With DFT (r2SCAN), we obtain for Sb$_{3}$AsTe$_{6}$ (#160) a density of 6.08 g/cm³, an energy above competing phases of 10 meV/atom and a cohesive energy of 2.50 eV/atom. Calculations on a (0001)-oriented surface of calcium palladium germanide Ca$_{2}$Pd$_{3}$Ge (#166) with DFT (r2SCAN) yield a work function of 2.73 eV. With DFT (r2SCAN), we obtain for BaPd5As2 (I4/mmm) a density of 9.09 g/cm³, an energy above competing phases of 311 meV/atom, a cohesive energy of 3.87 eV/atom and a states at Fermi level of 0.53 per eV per atom. With HSEsol, we obtain for K3AlO3 (C2/m) a calculated least direct gap of 4.65 eV, a density of 2.72 g/cm³ and an energy above competing phases of -20 meV/atom. With DFT (r2SCAN), we obtain for the bismuth gallium oxide Bi$_{5}$Ga$_{2}$O$_{12}$ (#12) a bulk modulus of 129 GPa. Calculations on ScNiRh intermetallic (#74) with DFT (r2SCAN) yield a calculated band gap of 0.00 eV. With DFT (r2SCAN), we obtain for a (210)-oriented surface of iridium oxide IrO$_{2}$ (#205) a surface energy of 2.21 J/m². With DFT (r2SCAN), we obtain for Ir$_{3}$Zn intermetallic (#44) a formation energy of -0.12 eV per atom. Calculations on a (110)-oriented surface of CuBe intermetallic (#221) with RPBE yield an adsorption energy of O by RPBE of -1.035 eV. With DFT (r2SCAN), we obtain for a neutral Nb monovacancy in magnesium niobium oxide Mg$_{3}$Nb$_{6}$O$_{11}$ (#164) (Nb-rich) a formation energy of 3.70 eV. With DFT (r2SCAN), we obtain for a (20$\bar{2}$1)-oriented surface of WC-type CrC (no spin) a surface energy of 3.64 J/m². With RPA, on RPBE's structures, we obtain for a (010)-oriented surface of Sc$_{2}$Pt$_{4}$Al$_{3}$ intermetallic (#64) an adsorption energy of CO in the RPA of -0.99 eV. With DFT (r2SCAN), we obtain for the magnesium cadmium zinc sulfide Mg$_{2}$CdZnS$_{4}$ (#121) a formation energy of -1.27 eV per atom. With DFT (r2SCAN), we obtain for the (110) surface of BeP2 (I41/amd) a surface energy of 1.07 J/m². With DFT (r2SCAN), we obtain for a (111)-oriented surface of NbMn intermetallic (#221) (no spin) a surface energy of 3.27 J/m². With r2SCAN, against HSE06's band edges, we obtain for Ni on Si's site in zinc-blende GeSi (F-43m) a defect's acceptor level, above the valence-band top of 0.59 eV and a defect's deepest level, from the nearer band edge of 0.51 eV. With DFT (PBEsol), we obtain for the niobium nickel silicide Nb$_{3}$NiSi$_{3}$ (#12) a volume of 14.3 Å³ per atom. With DFT (r2SCAN), we obtain for RhPt4 (I4/m) a magnetic moment of 0.48 μB per atom. Calculations on the thorium niobium carbide Th$_{3}$NbC$_{4}$ (#221) with r2SCAN+rVV10 yield a formation energy of -0.23 eV per atom. Calculations on a neutral Ga vacancy in Y6GaSe2S3 (C2/m) with r2SCAN+rVV10 yield a change of the net moment by a vacancy of 0.00 μB. Calculations on the barium magnesium cadmium telluride BaMg$_{3}$Cd$_{12}$Te$_{16}$ (#217) with HSEsol yield a magnetic moment of 0.00 μB per atom. With the study of adsorption in BEEF-vdW (on RPBE's structures), we obtain for a (001)-oriented surface of Co$_{5}$Al$_{6}$ intermetallic (#71) a spread of the adsorption energy of H over BEEF-vdW's ensemble of 0.08 eV, a spread of the adsorption energy of S over BEEF-vdW's ensemble of 0.15 eV and a spread of the adsorption energy of H less that of S over BEEF-vdW's ensemble of 0.13 eV. With r2SCAN, without spin-orbit coupling, over all directions, we obtain for the barium gold oxide BaAuO$_{2}$ (#12) an electron effective mass of 1.66 electron masses. As measured, SiS2 (I-42d) has a volume of 21.34 Å³/atom (diffraction). With DFT (r2SCAN), we obtain for tetragonal SiS$_{2}$ (#122) a volume of 22.4 Å³ per atom. With DFT (r2SCAN), we obtain for Cd$_{2}$GeSiP$_{4}$ (#82) a density of 4.28 g/cm³, an energy above competing phases of -1 meV/atom and a cohesive energy of 3.26 eV/atom. Calculations on a (110)-oriented surface of thorium aluminum carbide ThAl$_{4}$C$_{4}$ (#87) with DFT (r2SCAN) yield a surface energy of 1.76 J/m². With DFT (r2SCAN), we obtain for a (111)-oriented surface of promethium iridium silicide PmIrSi$_{2}$ (#63) a surface energy of 1.49 J/m². With DFT (r2SCAN), we obtain for a (112)-oriented surface of Ti$_{4}$NiAl$_{11}$ intermetallic (#99) a surface energy of 1.71 J/m². Measurements on BaGa2As2 (phase not stated) find a density of 5.53 g/cm³ (200 K, calculated from X-ray cell). Calculations on the barium gallium arsenide BaGa$_{2}$As$_{2}$ (#10) with r2SCAN+rVV10 yield a density of 5.53 g/cm³, an energy above competing phases of 24 meV/atom and a cohesive energy of 3.67 eV/atom. With hybrid DFT (HSE06), we obtain for Mg3WO6 (P21/c) a calculated least direct gap of 4.70 eV and a calculated band gap with spin-orbit coupling of 4.62 eV. With a search for surface states (r2SCAN), we obtain for Sc$_{2}$Cu$_{2}$Sr$_{3}$O$_{5}$S$_{2}$ (#139) a calculated reach of empty surface states into the gap of 0.00 eV, a calculated reach of filled surface states into the gap of 0.00 eV and a calculated part of the gap that surface states fill of 0.00 eV. Experimentally, Ca5Ge3O11 (P-1) has a volume of 13.60 Å³/atom (diffraction). Calculations on Ca$_{5}$Ge$_{3}$O$_{11}$ (#2) with DFT (r2SCAN) yield a volume of 13.7 Å³ per atom.